Calculated properties

- Ir5Pt [Cmmm, No. 65], +1% biaxial strain in the (001) plane: PBEsol (remark: without LO-TO splitting) maximum zone-center phonon frequency (no LO-TO splitting) 197 cm-1
- CsRbTe2 [Pmc21], -1% biaxial strain in the (001) plane: HSE06 (remark: without LO-TO splitting) maximum zone-center phonon frequency (no LO-TO splitting) 178 cm-1
- Nb5MoC3N3 [P3m1, No. 156]: PET-OMAD-S (machine-learned potential) (remark: without LO-TO splitting) maximum zone-center phonon frequency (no LO-TO splitting) 743 cm-1
- Mo4MgGeC2 [P-6m2, No. 187]: PBEsol (remark: without LO-TO splitting) maximum zone-center phonon frequency (no LO-TO splitting) 613 cm-1
- Pb4Cd2S3Se3 [C2/m], +2.25% uniaxial strain along [010]: PBEsol (remark: without LO-TO splitting) maximum zone-center phonon frequency (no LO-TO splitting) 205 cm-1
- Ge4S3Se [I4/mmm]: PET-MAD-S 1.6 (machine-learned potential) (remark: without LO-TO splitting) maximum zone-center phonon frequency (no LO-TO splitting) 194 cm-1
- In3AlAs4 [Amm2, No. 38]: r2SCAN (remark: without LO-TO splitting) maximum zone-center phonon frequency (no LO-TO splitting) 331 cm-1
- FeCo3Pd2 [P2/m, No. 10]: PET-OMat-S (machine-learned potential) (remark: without LO-TO splitting) maximum zone-center phonon frequency (no LO-TO splitting) 258 cm-1
- Pt2Si [I4/mmm], +3.6% shear strain between [110] and [001]: HISS (remark: without LO-TO splitting) maximum zone-center phonon frequency (no LO-TO splitting) 356 cm-1
- ZrCoNiSi2 [I-4m2, No. 119]: PBEsol (remark: without LO-TO splitting) maximum zone-center phonon frequency (no LO-TO splitting) 496 cm-1
- Sc7In [Fm-3m]: AM05 (remark: without LO-TO splitting) maximum zone-center phonon frequency (no LO-TO splitting) 230 cm-1
- Ta2Ti3Ir [R-3m, No. 166]: r2SCAN (remark: without LO-TO splitting) maximum zone-center phonon frequency (no LO-TO splitting) 432 cm-1
- rhombohedral perovskite LaAlO3, -1.6% uniaxial strain along [0001]: PBEsol (remark: without LO-TO splitting) maximum zone-center phonon frequency (no LO-TO splitting) 760 cm-1
- CaGe [Cmcm, No. 63]: PBEsol (remark: without LO-TO splitting) maximum zone-center phonon frequency (no LO-TO splitting) 223 cm-1
- δ′-NbN [P63/mmc], at 5 GPa: PET-OMAD-S (machine-learned potential) (remark: without LO-TO splitting) maximum zone-center phonon frequency (no LO-TO splitting) 677 cm-1
- MgAgCl3 [R-3, No. 148], +4.5% biaxial strain in the (0001) plane, other dimensions held: r2SCAN (remark: without LO-TO splitting) maximum zone-center phonon frequency (no LO-TO splitting) 269 cm-1
- W2Mo2S7Se [P3m1, No. 156], +0.75% biaxial strain in the (0001) plane: r2SCAN+D3(BJ) (remark: without LO-TO splitting) maximum zone-center phonon frequency (no LO-TO splitting) 468 cm-1
- Al4GeHfO10 [Amm2], at 2.5 GPa: PET-MAD-S 1.6 (machine-learned potential) (remark: without LO-TO splitting) maximum zone-center phonon frequency (no LO-TO splitting) 901 cm-1
- BaSrAl4S4Se4 [C222]: r2SCAN (remark: without LO-TO splitting) maximum zone-center phonon frequency (no LO-TO splitting) 484 cm-1
- ZrCuSn [P63mc, No. 186], +1.5% biaxial strain in the (0001) plane: LDA (remark: without LO-TO splitting) maximum zone-center phonon frequency (no LO-TO splitting) 206 cm-1
- tetradymite-type Sb2SeTe2 [R-3m, No. 166]: optPBE-vdW (remark: without LO-TO splitting) maximum zone-center phonon frequency (no LO-TO splitting) 173 cm-1; vs experiment: highest zone-centre phonon 168 cm⁻¹ (rhombohedral tetradymite-type, 300 K, polarised micro-Raman)
- YbPd2Si2 [I4/mmm, No. 139], on the lattice of YbNi2Si2: PBEsol (remark: without LO-TO splitting) maximum zone-center phonon frequency (no LO-TO splitting) 568 cm-1
- NaC2S2 [C2/m, No. 12]: PBEsol (remark: without LO-TO splitting) maximum zone-center phonon frequency (no LO-TO splitting) 1467 cm-1
- 4H-Ag, -1.2% uniaxial strain along [11-20]: LDA (remark: without LO-TO splitting) maximum zone-center phonon frequency (no LO-TO splitting) 211 cm-1